## AgInSeS [I2₁2₁2₁, orthorhombic]
LAK results
formation energy per atom: -0.67 eV per atom

## Sn5S3Se7 [Cm], +6.75% shear strain between [010] and [100]
PBE+D3(BJ) results
strain energy per atom: 10.65 meV/atom
shear component of the stress tensor: 2.044 GPa

## rock-salt LuTe [Fm-3m]
DFT-PBE results
density of states within about 0.2 eV of the Fermi energy: 0.578 states/eV per atom
mean Fermi velocity ⟨v_F⟩: 7.937 10⁵ m/s

## CdGeI₆, 2D form, +0.8% in-plane biaxial strain
DFT-PBEsol results
strain energy per atom: 0.411 meV/atom
mean in-plane stress (σ_xx + σ_yy)/2 (negative in compression): 0.173 N/m

## HfGeO₄ [I4̄m2, tetragonal]
DFT (LDA) results
formation energy per atom: -2.91 eV per atom

## TaWSe₄ [P6̄m2, hexagonal], ε_[112̄0] = -0.75%, uniaxial
PBE+D3(BJ) results
density of states within about 0.2 eV of the Fermi energy: 0.417 states/eV per atom
strain energy per atom: 0.659 meV/atom
σ_uniaxial (tensile > 0): -1.249 GPa

## SnSiO₄ [Cmmm, orthorhombic], ε_[001] = -0.5%, uniaxial
DFT-PBEsol results
volume per atom: 9.9 Å³ per atom

## InBN₂ [P3m1, trigonal]
DFT-r2SCAN results
average electron effective mass: 0.20 m0

## Ba2SnNbO6 [P4/mmm]
SevenNet-l3i5 (machine-learned potential) results
remark: without LO-TO splitting
highest optical phonon frequency at Γ: 541 cm⁻¹

## YScGaN3 [P3m1], +0.75% biaxial strain in the (0001) plane
DFT-PBE results
volume per atom: 12.1 Å³ per atom

## ZrHfSi₂ [Pmmn, orthorhombic]
DFT-PBE results
formation energy per atom: -0.51 eV per atom

## ZrGeO₄ [I4₁/a, tetragonal]
DFT-PBEsol results
remark: doubtful: it includes the strain energy of another functional's geometry
formation energy per atom: -2.66 eV per atom

## delafossite CuAlO₂ [R3̄m, rhombohedral]
DFT-PBE results
remark: without LO-TO splitting
highest optical phonon frequency at Γ: 731 cm⁻¹
experiment: highest zone-centre phonon 773 cm⁻¹ (delafossite 3R, powder, 300 K, Raman spectroscopy)

## InGa₂AlO₆ [Cm, monoclinic], biaxially strained by -0.8% in the (001) plane
HSE06@PBE results
computed E_g^dir: 4.179 eV

## Ti₂MoN₃ [Immm, orthorhombic]
DFT (LDA) results
remark: doubtful: it includes the strain energy of another functional's geometry
formation energy per atom: -1.63 eV per atom

## InGaAl5As7 [Cm], -2% uniaxial strain along [010]
vdW-DF-C09 results
average electron effective mass: 0.08 m0

## Pd₇Ga₃ [C2/m, monoclinic], biaxially strained by -3% in the (001) plane
WC results
remark: doubtful: the average over energy may be far from the value at the Fermi level itself, and can even change the other way
density of states within about 0.2 eV of the Fermi energy: 0.282 states/eV per atom

## P-AuBr, ε_[100] = +2%, uniaxial
PBE+D3(BJ) results
computed band-gap energy: 1.54 eV

## In₂AlAsSb₂ [P3m1, trigonal], biaxially strained by -1.6% in the (0001) plane
DFT-PBEsol results
ε_zz (z normal to the (0001) plane): 0.993 %

## WCrSiN [Pmm2, orthorhombic], cell parameters taken from WMoSiN
r2SCAN+rVV10 results
magnetic moment per atom: 0.46 Bohr magnetons per atom

## Ti [Fm3̄m, cubic], biaxially strained by -1.5% in the (110) plane
EAM (force field) results
strain energy per atom: 4.732 meV/atom
half-trace of the in-plane stress tensor (compression negative): -2.763 GPa

## AuIn₂ [I4/mmm, tetragonal], cell parameters taken from CuIn₂
DFT-PBE results
average nearest-neighbor distance: 2.959 Å
mean Au-site bond distance (CN = 12): 3.034 Å

## SnGeSeTe [P4/mmm, tetragonal]
PET-MAD-S 1.6 (machine-learned potential) results
bulk modulus B: 47 GPa

## LuNiP [F4̄3m, cubic]
DFT-PBE results
formation energy per atom: -0.95 eV per atom